Calculated properties

α-germanium by DFT-r2SCAN => volume 22.9 Å³/atom; vs experiment: volume 22.64 Å³/atom (298 K, diffraction)
ZrSi3C4 in P3m1 by DFT-PBEsol (remark: doubtful: it includes the strain energy of another functional's geometry) => formation energy -0.11 eV/atom